xenotime-type LuPO<sub>4</sub>; revPBE+D3; isotropic shear modulus: 69.2 GPa; isotropic Young's modulus: 180 GPa; isotropic Poisson's ratio: 0.301; elastic constant C11: 287 GPa; elastic constant C12: 28.3 GPa; elastic constant C13: 99.5 GPa [measured: shear modulus = 73.3 GPa (Hill average of elastic constants measured by Brillouin scattering), Young's modulus = 192.1 GPa (Hill average of elastic constants measured by Brillouin scattering), Poisson's ratio = 0.31 (Hill average of elastic constants measured by Brillouin scattering), C11 = 320 GPa (Brillouin scattering), C12 = 36 GPa (Brillouin scattering), C13 = 115 GPa (Brillouin scattering)]
Sr<sub>2</sub>Co<sub>2</sub>O<sub>5</sub> (Ima2); optB86b-vdW; isotropic shear modulus: 49.9 GPa; isotropic Young's modulus: 130 GPa; isotropic Poisson's ratio: 0.302; elastic constant C11: 162 GPa; elastic constant C12: 90.5 GPa; elastic constant C13: 84.4 GPa
cubic GaP; PBE; isotropic shear modulus: 51.3 GPa; isotropic Young's modulus: 126 GPa; isotropic Poisson's ratio: 0.227; elastic constant C11: 125 GPa; elastic constant C12: 52.5 GPa; elastic constant C13: 52.5 GPa [measured: shear modulus = 55.3 GPa (isotropic average of measured elastic constants), Young's modulus = 142 GPa, Poisson's ratio = 0.31 (single crystal), C11 = 141.2 GPa (zincblende, single crystal, 300 K, n-type, 1-8e16 cm-3), C12 = 63 GPa (zincblende)]
rocksalt EuTe; B3LYP; isotropic shear modulus: 21.8 GPa; isotropic Young's modulus: 53.3 GPa; isotropic Poisson's ratio: 0.223; elastic constant C11: 74.6 GPa; elastic constant C12: 10.8 GPa; elastic constant C13: 10.8 GPa [measured: C11 = 93.6 GPa (single crystal, 77.6 K, ultrasonic velocities), C12 = 6.7 GPa (77.6 K)]
EuF2 (Fm-3m); r²SCAN+D4; isotropic shear modulus: 33.1 GPa; isotropic Young's modulus: 87.1 GPa; isotropic Poisson's ratio: 0.315; elastic constant C11: 126 GPa; elastic constant C12: 54.7 GPa; elastic constant C13: 54.7 GPa [measured: shear modulus = 30.81 GPa (fluorite, 300 K, Hill average, ultrasonic pulse), Poisson's ratio = 0.294 (fluorite, single crystal, 300 K, Hill average of single-crystal constants, ultrasonic pulse), C11 = 107.4 GPa (fluorite, single crystal, 300 K, ultrasonic), C12 = 50.1 GPa (fluorite, single crystal, 77 K, ultrasonic)]
karrooite (MgTi<sub>2</sub>O<sub>5</sub>); r²SCANh; isotropic shear modulus: 82.3 GPa; isotropic Young's modulus: 215 GPa; isotropic Poisson's ratio: 0.305; elastic constant C11: 342 GPa; elastic constant C12: 162 GPa; elastic constant C13: 116 GPa [measured: Young's modulus = 241 GPa (polycrystal)]
ReB<sub>4</sub> (P6<sub>3</sub>/mmc); r²SCAN0; isotropic shear modulus: 271 GPa; isotropic Young's modulus: 643 GPa; isotropic Poisson's ratio: 0.187; elastic constant C11: 657 GPa; elastic constant C12: 127 GPa; elastic constant C13: 117 GPa
CuH (P63mc); r²SCAN+rVV10; isotropic shear modulus: 37.2 GPa; isotropic Young's modulus: 101 GPa; isotropic Poisson's ratio: 0.363; elastic constant C11: 172 GPa; elastic constant C12: 99.4 GPa; elastic constant C13: 98.6 GPa
hcp Tc (P6<sub>3</sub>/mmc); optB88-vdW; isotropic shear modulus: 136 GPa; isotropic Young's modulus: 354 GPa; isotropic Poisson's ratio: 0.303; elastic constant C11: 484 GPa; elastic constant C12: 225 GPa; elastic constant C13: 182 GPa [measured: shear modulus = 123 GPa (hcp, polycrystal, 298 K), Young's modulus = 318 GPa (hcp, polycrystal, 298 K), Poisson's ratio = 0.31 (hcp)]
zinc-blende CdSe (F-43m); optB86b-vdW; isotropic shear modulus: 13.8 GPa; isotropic Young's modulus: 37.9 GPa; isotropic Poisson's ratio: 0.371; elastic constant C11: 59.1 GPa; elastic constant C12: 43.9 GPa; elastic constant C13: 43.9 GPa [measured: CdSe (F-43m): Young's modulus = 53 GPa (film, on GaSb (211)B substrate, nanoindentation); CdSe (P63mc): shear modulus = 15.3 GPa, Poisson's ratio = 0.37]
α-Fe<sub>2</sub>O<sub>3</sub>; vdW-DF2; isotropic shear modulus: 60.2 GPa; isotropic Young's modulus: 160 GPa; isotropic Poisson's ratio: 0.326; elastic constant C11: 261 GPa; elastic constant C12: 126 GPa; elastic constant C13: 93.9 GPa [measured: shear modulus = 91 GPa (hematite, 298 K, isotropic average), Young's modulus = 200 GPa (hematite, approximate), Poisson's ratio = 0.308 (hematite, polycrystal, 298 K, ultrasonic interferometry), C11 = 355.9 GPa (single crystal, 298 K, ultrasonic)]
rocksalt CaO; HSE06; isotropic shear modulus: 80.4 GPa; isotropic Young's modulus: 195 GPa; isotropic Poisson's ratio: 0.215; elastic constant C11: 220 GPa; elastic constant C12: 61.4 GPa; elastic constant C13: 61.4 GPa [measured: shear modulus = 81.2 GPa (lime, 298 K), Young's modulus = 181 GPa (polycrystal, 273 K), Poisson's ratio = 0.212 (rock salt, 298 K, Hill average of single-crystal constants, ultrasonic pulse), C11 = 224 GPa (cubic), C12 = 57.67 GPa (single crystal, 300 K, resonant ultrasound spectroscopy)]
MnP-type NiSi (Pnma); rVV10; isotropic shear modulus: 78.1 GPa; isotropic Young's modulus: 201 GPa; isotropic Poisson's ratio: 0.287; elastic constant C11: 258 GPa; elastic constant C12: 149 GPa; elastic constant C13: 90.1 GPa [measured: NiSi (Pnma): Young's modulus = 132 GPa (average in polycrystalline thin film)]
MnSiO<sub>3</sub> clinopyroxene; PBEsol; isotropic shear modulus: 38.8 GPa; isotropic Young's modulus: 100 GPa; isotropic Poisson's ratio: 0.291; elastic constant C11: 111 GPa; elastic constant C12: 47.0 GPa; elastic constant C13: 60.7 GPa
sursassite Mn<sub>2</sub>Al<sub>3</sub>Si<sub>3</sub>O<sub>11</sub>(OH)<sub>3</sub>; vdW-DF-cx; isotropic shear modulus: 78.0 GPa; isotropic Young's modulus: 197 GPa; isotropic Poisson's ratio: 0.264; elastic constant C11: 223 GPa; elastic constant C12: 91.1 GPa; elastic constant C13: 83.9 GPa
rocksalt LaS; rev-vdW-DF2; isotropic shear modulus: 41.3 GPa; isotropic Young's modulus: 107 GPa; isotropic Poisson's ratio: 0.292; elastic constant C11: 211 GPa; elastic constant C12: 23.0 GPa; elastic constant C13: 23.0 GPa